DFT results

Q: What does rev-vdW-DF2 give for NaP3Zn4 (P4/mmm)?
A: The cell volume per atom is 19 Å³/atom.

Task: estimate the r²SCAN result for PbPt (P63/mmc).
Answer: density 14.97 g cm⁻³, ΔE vs. competing phases -59 meV per atom, cohesive energy 4.56 eV per atom and density of states at the Fermi energy 0.47 per eV per atom

Q: What does r2SCAN+rVV10 give for B2CTh (R-3m)?
A: The hyperbolic bandwidth is 0.00 eV, the C* is 3, the CIELAB L* is 75, the CIELAB a* is -2, the CIELAB yellow-blue coordinate b* is 3 and the smallest eigenvalue of the plasma frequency tensor is 3.51 eV.

Task: estimate the isotropic Eliashberg theory in PBEsol result for B2DyIr3 (P6/mmm).
Answer: superconducting Tc within the isotropic approximation to Eliashberg theory 4.9 K

Task: estimate the GGA-PBEsol result for Th2Be2AlSi (Imm2).
Answer: lowest principal resistivity ρ_min at 300 K (phonon scattering only) 33.05 μΩ·cm, ratio of the largest to the smallest principal resistivity 1.62, ρph(77 K) from Ziman's resistivity formula 6.29 μΩ·cm, phonon-limited TCR at 300 K 0.386 % per K, electron momentum relaxation time at 300 K (Drude model) 9.6 fs and unscreened plasma energy ħω_p calculated with the PBEsol functional 3.40 eV

Q: What does PBEsol, for the best-conducting or the mean polarisation give for BMgNi (Pnma) (wavelength: 250, thickness: 10) (remark: above a zero of ε1 at 2.80 eV that is too damped to count)?
A: The lowest plasmon energy for the most conductive or the average polarisation is 9.70 eV.

Task: estimate the r2SCAN+rVV10 result for Cl2Hf3N2 (R3m).
Answer: density 9.85 g cm⁻³, ΔE vs. competing phases 154 meV per atom, cohesive energy 6.42 eV per atom and density of states at the Fermi energy 0.35 per eV per atom

Q: What does r²SCAN give for NbSeI (F-43m)?
A: The average electron effective mass is 3.05 m0.

Q: What does HSE give for LiIO2F2 (Imma)?
A: The calculated E_gap is 5.1 eV.

Q: What does r2SCAN, of the electrons alone, at long wavelengths give for lithium borohydride (LiBH4) (P63mc)?
A: The refractive index (RI) is 1.618 and the birefringence δ is 0.009.

Q: What does r²SCAN give for AlO6SbSr2 (Fm-3m)?
A: The density is 5.94 g cm⁻³, the ΔE vs. competing phases is -41 meV per atom and the cohesive energy is 5.46 eV per atom.

Q: What does HSE give for F2O3Rb6Te2 (R3m)?
A: The calculated E_gap is 3.1 eV.

Task: estimate the DD-RSH-CAM with spin-orbit coupling result for Ga4P4S13Se3 (P1).
Answer: calculated smallest vertical gap relative to the band gap Eg, both from DD-RSH-CAM 0.18 eV

Task: estimate the r²SCAN result for Au9Cd2 (P-1).
Answer: formation energy per atom -0.1 eV per atom

Task: estimate the r2SCAN, of the electrons alone, at long wavelengths result for Be(BF4)F (Cc).
Answer: birefringence δ 0.010 and refractive index (RI) 1.333

Task: estimate the r2SCAN, from the Fermi surface result for La2Pd6B (P4/mmm).
Answer: direction-averaged plasma frequency 3.33 eV

Task: estimate the r2SCAN+rVV10 result for LuAlB4 (Cmmm).
Answer: cell volume per atom 10 Å³/atom
As measured, it has a volume of 9.88 Å³/atom (298 K, diffraction).

Task: estimate the r²SCAN result for CuHfZr (Fmmm) (remark: the magnetic order is undecided).
Answer: largest atomic magnetic moment 0.07 μB, μ0M 0.03 T, modulus of the electron spin polarization P(EF) 3 % and magnetic energy difference ΔE = E_other − EFM (lowest-energy other order) 1.5 meV per magnetic atom

Q: What does DD-RSH-CAM give for H2Na7O12P3 (Pmn21)?
A: The calculated smallest vertical gap relative to the band gap Eg, both from DD-RSH-CAM is 0.18 eV.

Q: What does linear response in PBEsol give for LuTcZnZr (P4mm)?
A: The electron-phonon interaction constant λ is 0.44.

Task: estimate the r2SCAN+rVV10 result for copper aluminum disulfide (CuAlS2) (P-3m1).
Answer: density 3.42 g cm⁻³, ΔE vs. competing phases 154 meV per atom and cohesive energy 4.32 eV per atom
Measurements on CuAlS2 (chalcopyrite, I-42d) find a density of 3.47 g/cm³.

Q: What does r2SCAN+rVV10 give for cesium orthovanadate (Cs3VO4) (I-43m)?
A: The magnetic moment per atom is 0.0 Bohr magnetons per atom.

Task: estimate the GGA-PBEsol result for cadmium iodate (Cd(IO3)2) (P21).
Answer: maximum thickness-shear mode (TSM) coupling k² 32.1 % and maximum effective transverse piezoelectric coefficient e31,f 0.52 C/m2

Task: estimate the HSE result for potassium metagermanate (K2GeO3) (Cmc21).
Answer: calculated E_gap 4.9 eV

Task: estimate the r2SCAN+rVV10 result for Se2SnZn (R3m).
Answer: frequency of the lowest Γ-point optical mode 39 1/cm and maximum phonon frequency ω_max 230 1/cm

Q: What does HSE give for BeAs2O6 (C2)?
A: The calculated E_gap is 5.2 eV.

Task: estimate the r²SCAN result for O7PSSb (P1).
Answer: density 3.04 g cm⁻³ and cohesive energy 4.56 eV per atom

Task: estimate the r2SCAN+rVV10 result for BaP2Pb2 (P63/mmc).
Answer: largest principal effective mass of holes 0.36 m0, splitting between the top two valence bands at the VBM 0.88 eV, minimum interband spacing to the next-higher band over near-edge electron states 0.20 eV, closest approach in energy of the top valence band to the next lower band around the VBM 0.67 eV and mean effective mass m* of the heavier charge carrier 0.23 m0

Task: estimate the optB86b-vdW result for AuPtTe3 (R3m) (spin-restricted).
Answer: formation energy per atom -0.2 eV per atom

Q: What does HSE give for strontium disulfide (SrS2) (I4/mcm)?
A: The magnetic moment per atom is 0.0 Bohr magnetons per atom.

Task: estimate the HSE result for CsSnBr3 (R-3c).
Answer: calculated E_gap 1.0 eV

Q: What does PBE, averaged at 300 K give for Cu3TaSe3S (R3m)?
A: The average effective mass of holes is 0.93 m0.